Calculated properties

compound	symmetry	system	functional	remark	atomic volume [Å³ per atom]	experiment
Pd3Au	I4/mmm, #139	-	DFT (LDA)	-	14.8	-
B2 VRu	Pm-3m, #221	biaxially strained by +1% in the (110) plane	PET-OMat-S (machine-learned potential)	-	13.7	unstrained VRu (Pm-3m): volume 13.37 Å³/atom (diffraction)
TiNbNi2Zn2	P-3m1, #164	P = 20 GPa	GAM	-	12.4	-
CsRbLi2I4	Imm2, #44	-	DFT-r2SCAN	-	41.7	-
ordered La3As1.5P0.5	Cm, #8	-	r²SCAN+D3(BJ)-ATM	-	33.1	-
Ta2NbV2	Amm2	-	HSE12	doubtful: it relaxed to a cell whose proportions differ from the given one's by over 8%	16.2	-
ordered InSb0.75P0.25	P-43m, #215	-	PET-OMAD-S (machine-learned potential)	-	32.1	-
Mo2WTiSi4	Pmm2, #25	-	DFT-PBEsol	-	14.5	-
K2NaLiZn2Te4	C222, #21	-	PBEsol+D3	-	28.1	-
Co3Ga	Fm-3m, #225	-	DFT-r2SCAN	doubtful	11.4	-
BaEu4Mg	P4/mmm, #123	-	PET-OMat-S (machine-learned potential)	-	43.3	-
LuNi2B2C	I4/mmm, #139	-	DFT-HSE06	-	10.4	-
Rb2PtF6	Fm-3m, #225	-	DFT-r2SCAN	-	17.4	-
HfNi2Si2	I4/mmm, #139	-	DFT-PBEsol	-	13.2	-
YSc3Cu4Si4	C2/m, #12	-	DFT-r2SCAN	-	16.6	-
changchengite (IrBiS)	-	-	DFT-r2SCAN	-	19.8	-
BaCdPH	P6_3mc, #186	-	DFT-PBEsol	-	22.2	-
ThCr2Si2-type ScCo2Si2	-	-	DFT-PBEsol	-	13.2	-
MgTe	Fm-3m, #225	-	WC	-	26.3	MgTe (P63mc): volume 33.00 Å³/atom (diffraction)
Nb2Mo3Al	R-3m	-	PET-OMat-S (machine-learned potential)	-	16.9	-
LaPt2Al3	P6/mmm, #191	-	DFT-r2SCAN	-	18.6	-
Li5InO4	P2/m, #10	-	DFT-PBEsol	-	9.1	-
Co6In2CN	Fm-3m	-	SOGGA	-	10.8	-
Ag2Cu3	C2/m, #12	-	DFT-PBEsol	-	13.5	-
ScBiSe3	P21/m	-	DFT-r2SCAN	-	28.3	-
CdAl2O4	P-42m, #111	-	B3LYP	-	13.4	-
wurtzite CdS	P6_3mc, #186	under uniaxial strain of -2.25% in the [1-100] direction	DFT (LDA)	-	23.9	unstrained CdS (P63mc): volume 25.12 Å³/atom (diffraction)
Ba4SnSiO8	Pm	-	DFT-HSE06	-	18.8	-
antifluorite Na2Se	Fm-3m	-	DFT (LDA)	-	24.5	volume 26.31 Å³/atom (diffraction)
wurtz-stannite Ag2CdSiS4	-	biaxially strained by -0.8% in the (010) plane	PBEsol+D3	-	20.9	-
NaCuS	P4/nmm, #129	-	PBEsol+D3(BJ)	-	15.5	-
HfPd2	P6/mmm, #191	-	DFT-PBEsol	-	16.6	-